Computed values

At the HSE06 level, chalcopyrite MgSiP2 in I-42d, no. 122 shows a mean atomic volume of 20.7 Å³/atom. In experiments on it, the volume is 20.65 Å³/atom (diffraction).